Simulation summary

Q: What does PBEsol give for KLaZr2O6 (space group Pmm2)?
A: The E_f is -3.31 eV/atom.

Q: What does PBE give for Rb2S3 (space group Cmc21) (+0.5% biaxial strain in the (100) plane)?
A: The lattice constant a is 7.539 angstrom, the lattice parameter b is 10.75 angstrom, the unit-cell parameter c is 7.980 angstrom, the volumetric mass density is 2.744 g/cm3, the mean nearest-neighbour distance is 2.593 angstrom and the distance from rubidium to the closest atom in its first coordination shell is 3.281 angstrom.
Measurements on Rb2S3 (Cmc21) find a = 7.513, b = 10.375, c = 7.769 Å (diffraction, on the paper's own axes). Measurements on unstrained Rb2S3 (Cmc21) find a density of 2.68 g/cm³.

Q: What does PET-OMat-S (machine-learned potential) give for δ-TiCu (space group P4/mmm) (+3.6% uniaxial strain along [100])?
A: The min. optical phonon freq. at Γ (imag. as negative) is 191.5 1/cm.

Task: estimate the PBE result for Mg2ZrO4 (space group Fd-3m).
Answer: min. optical phonon freq. at Γ (imag. as negative) 153.9 1/cm, mean electronic dielectric constant ε∞ 3.635, static refractive index n(0) averaged over directions 1.907 and refractive index difference ne − no 0.000